With PBE0, we obtain for BaLaCu2O4 (Pmma, no. 51) an energy of formation of -2.08 eV/atom.
Calculations on InSnTe (R-3m, no. 166) with r²SCAN+rVV10 yield a density of 5.56 g/cm³, an energy above competing phases of 16 meV/atom and a cohesive energy of 3.12 eV/atom.
With r2SCAN, we obtain for PtGaO2 (R-3m, no. 166) a shear modulus of 95 GPa and a Young's modulus of 249 GPa.
With r²SCAN+rVV10, we obtain for GaNbWS5 (P3, no. 143) an energy of formation of -0.98 eV/atom.
Calculations on MnZr2Se4 (C2/m) with r2SCAN yield a calculated band gap of 0.00 eV.
With HSE06, we obtain for GaRuO4 (Cmmm, no. 65) a calculated band gap of 1.22 eV.
Experiment gives CeVO4 (I41/amd) a band gap of 1.8 eV (powder, diffuse reflectance). With HSE06, we obtain for CeVO4 (C2/m) a calculated band gap of 0.96 eV.
Experiment gives CoO (Fm-3m) a volume of 9.65 Å³/atom (diffraction). With r²SCAN+U, we obtain for CoO (C2221) a volume of 9.7 Å³/atom.
With r²SCAN+rVV10, we obtain for ZnSc2S4 (Fd-3m) an energy of formation of -1.86 eV/atom.
Calculations on Ba2Bi2OSe4 (C2/m) with r2SCAN yield a net moment of 0.00 μB/atom.
Calculations on TiCF7 (P21, no. 4) with r²SCAN+U+rVV10 yield a net moment of 0.00 μB/atom.
Calculations on orthorhombic Mn2B(101) with r2SCAN yield a work function of 4.64 eV.